Computed values

| Crystal | Symmetry | Case | Functional | Remark | Result | expt. |
|---|---|---|---|---|---|---|
| cubic Pb₃La | Pm-3m, No. 221 | - | r²SCAN | - | VRH Poisson's ratio 0.322; longitudinal sound speed in the polycrystalline material 2.765 km/s; polycrystalline transverse sound velocity 1.416 km/s; ΘD (elastic) 151.7 K | - |
| Pt4S3Se3Te2 | Pm | - | LDA | - | near-Fermi-level density of states (DOS, window half-width ≈ 0.4 eV) 0.288 states/eV per atom | - |
| Co3NiSi4 | R3 | -1.5% biaxial strain in the (0001) plane | PET-OMat-S (machine-learned potential) | - | E_strained − E_unstrained 6.597 meV/atom; mean biaxial stress (tension positive) -6.422 GPa | - |
| monoclinic Al₄ZnMnTe₈ | C2, No. 5 | biaxially strained by +0.5% in the (001) plane | MACE-MPA-0 (machine-learned potential) | - | mean atomic volume 32.2 A^3/atom | - |
| monoclinic SnSi₃CGe₃ | Cm, No. 8 | biaxially strained by -0.75% in the (010) plane | LDA | - | calculated energy gap 0.00 eV | - |
| zincite (ZnO) | - | - | HSE06@PBE | - | calculated min. direct gap 2.466 eV | band gap = 3.3 eV (hexagonal) |
| orthorhombic W₃NbS₈ | Pmm2, No. 25 | biaxially strained by -0.5% in the (010) plane | PBE+D3(BJ) | - | d_max from S to its first coordination shell 2.446 Å; out-of-plane strain ε⊥ for the (010) orientation 0.134 % | - |
| tetragonal SrO | P4/nmm, No. 129 | - | PBE+D3(BJ) | without LO-TO splitting | highest optical phonon frequency at Γ 373 cm-1 | SrO (Fm-3m): highest zone-centre phonon = 224.2 cm⁻¹ (TO mode) |
| hexagonal ordered Si₀.₅Sn₀.₅ | P6₃/mmc, No. 194 | - | GFN1-xTB (tight binding) | doubtful: it relaxed to a cell whose proportions differ from the given one's by over 8% | mean atomic volume 18.8 A^3/atom | - |
| MnSe | P63/mmc | +1% uniaxial strain along [0001], other dimensions held | PBEsol | without LO-TO splitting | highest optical phonon frequency at Γ 195 cm-1 | - |
| cubic NaH | Fm-3m, No. 225 | - | PBE | - | mean atomic volume 14.1 A^3/atom | volume = 14.53 Å³/atom (diffraction) |
| Cd2SSe | P3m1 | +1% biaxial strain in the (0001) plane | HSE06@PBE | - | calculated energy gap 1.46 eV | - |